First-principles data

Task: estimate the r2SCAN+rVV10 result for TiSiO4 in P2.
Answer: formation energy from the elements -3.12 eV atom⁻¹

Task: estimate the GGA-PBEsol result for a neutral P vacancy (site 2 of 3) in tetragonal In5AlP6 in P-4m2 (simulation box of 24 atoms) (remark: doubtful: the moment doesn't fit the electron count, so bands are partly filled on this k-mesh).
Answer: net magnetic moment of the simulation cell (spin only) 0.852 Bohr magnetons and largest atomic spin magnetic moment 0.065 Bohr magnetons

Task: estimate the MACE-MPA-0 (machine-learned potential) result for CuZnSe2 in R3m.
Answer: elastic stiffness coefficient c44 14.98 GPa, Poisson's ratio (Hill) 0.355, longitudinal acoustic velocity (polycrystalline average) 3.860 km s⁻¹, transverse acoustic velocity v_T in polycrystalline form 1.830 km s⁻¹ and Debye temperature derived from elastic moduli 217.1 K

Task: estimate the GGA-PBEsol result for the (111) face of cubic PtAg3 in Pm-3m (slab thickness = 9.3 Å).
Answer: calculated E_gap 0.00 eV

Task: estimate the rev-vdW-DF2 result for an atomically thin sheet of rhombohedral MnPSe3 in R-3 (thickness of 2 layers) (remark: not the ground state).
Answer: magnetic moment 0.91 μ_B/atom

Q: What does GGA-PBEsol give for the (001) face of tetragonal PbF2 in P41212 (slab thickness = 10.0 Å)?
A: The ionization potential (IP) is 6.29 eV.

Task: estimate the GGA-PBE result for monoclinic Sn2TiSiO8 in Pm.
Answer: volume per atom 11.0 Å³/atom

Q: What does PW91 give for a sheet of SnGeBi4Te8 in C2/m (2 layers)?
A: The calculated E_gap is 0.63 eV.

Task: estimate the GGA-PBE result for the (0001) face of ilmenite MgSnO3 (slab thickness = 9.5 Å).
Answer: ionization potential (IP) 6.10 eV

Task: estimate the PBE+D3(BJ) result for an atomically thin sheet of alpha-PtO2 in P-3m1 (thickness of 2 layers).
Answer: ionization potential (IP) 6.96 eV

Task: estimate the GGA-PBEsol result for tetragonal AgAuF4 in I4/mcm (remark: doubtful).
Answer: ε_∞ (isotropic average) 5.197 and polarization-averaged long-wavelength refractive index 2.280

Q: What does HSE give for the (110) surface of chalcopyrite AgAlS2 in I-42d (6.0 Å film)?
A: The calculated E_gap is 2.76 eV.
Experiment gives bulk AgAlS2 (I-42d) a band gap of 3.13 eV (single crystal, room-temperature gap).

Q: What does r²SCAN give for the (001) face of monoclinic NaSb in P21/c (slab thickness = 11.0 Å)?
A: The ionization potential (IP) is 3.57 eV.

Task: estimate the GGA-PBEsol result for tetragonal LiFeAs in P4/nmm.
Answer: density of states within about 0.4 eV of the Fermi energy 0.669 states/eV per atom, spin polarisation near the Fermi level -25.25 % and largest atomic spin magnetic moment 0.314 Bohr magnetons

Task: estimate the HSE result for rhombohedral ordered Ga1.5Al0.5O3 in R3.
Answer: calculated E_gap 4.81 eV
Experiment gives Ga1.5Al0.5O3 (alloy, monoclinic beta, C2/m) a band gap of 5.15 eV (film, XPS energy loss onset).

Task: estimate the GGA-PBEsol result for triclinic AlIn3Ga2As6 in P1.
Answer: calculated E_gap 0.17 eV

Q: What does SevenNet-l3i5 (machine-learned potential) give for a neutral Ti vacancy in TiIrO4 in P-421m (24-atom cell, from the pure elements)?
A: The ΔE_f is 9.54 eV.

Task: estimate the MACE-MPA-0 (machine-learned potential) result for hexagonal PdAg3 in P-6m2.
Answer: formation energy from the elements -0.03 eV atom⁻¹

Task: estimate the r2SCAN+D3(BJ) result for a neutral S vacancy (next to 3 V) in hexagonal MoVS4 in P-6m2 (24-atom supercell, referenced to the pure elements) (remark: doubtful: it includes the strain energy of another functional's geometry).
Answer: ΔE_f 2.22 eV

Task: estimate the GGA-PBEsol result for the (100) face of tetragonal LaSbTe in P4/nmm (slab thickness = 8.7 Å).
Answer: surface energy per unit area 0.81 J m-2

Task: estimate the GGA-PBE result for the (100) surface of HfSi4C5 in I-4 (7.1 Å film) (remark: doubtful: the gap is so narrow that the bands may be crossed or inverted).
Answer: calculated E_gap 0.13 eV

Q: What does MACE-MPA-0 (machine-learned potential) give for monoclinic Mg4Zn2O5Cl in Cm (two dopants in close proximity) (remark: doubtful: the cells may differ in a second way, such as a distortion that only some of them made, so their differences needn't come from the stated change)?
A: The pair binding energy (negative = bound) is -2.619 eV.

Q: What does MACE-MPA-0 (machine-learned potential) give for a neutral N vacancy in trigonal In3NAsSb in P3m1 (24-atom supercell, referenced to the pure elements)?
A: The ΔE_f is -1.07 eV.

Q: What does PET-OMat-S+D3(BJ) (machine-learned potential) give for rhombohedral Y2Ni2SiTe in R3m?
A: The volume per atom is 19.3 Å³/atom.